## cubic Al₂CuAg in Fm3̄m, No. 225
PET-OMat-S (machine-learned potential) results
remark: without LO-TO splitting
top zone-centre optical mode: 222 1/cm

## tetragonal Al₄PAsSb₂ in I4̄2m, No. 121
DFT (LDA) results
effective mass of electrons: 0.15 m_0

## rhombohedral AlBAs₂ in R3m, No. 160, 20 GPa
DFT-PBEsol results
volume: 15.3 Å³/atom

## 3C-gallium phosphide, (111) in-plane biaxial strain of -2%
DFT-PBEsol results
total (electronic + ionic) dielectric constant: 12.3
observed: unstrained GaP (zincblende, F-43m): static permittivity = 11.1 (300 K)

## tetragonal Ga₃Nb in I4/mmm, No. 139
DFT-PBE results
density of states within about 0.2 eV of the Fermi energy: 0.165 states/eV per atom
⟨v_F⟩: 3.359 10⁵ m/s

## CsCl-type rhodium aluminide, 1.5 GPa
DFT-PBEsol results
bulk modulus B: 220 GPa

## tetragonal Cd₂STe in P4̄m2, No. 115
PET-OMAD-S+D3(BJ) (machine-learned potential) results
volume: 28.2 Å³/atom

## Ag in Fm-3m, +0.75% biaxial strain in the (001) plane
DFT-PBEsol results
remark: doubtful: the k-mesh, or the interpolation on it, may be too coarse
volume: 16.7 Å³/atom
observed: unstrained Ag (Fm-3m): volume = 17.05 Å³/atom (293 K, diffraction)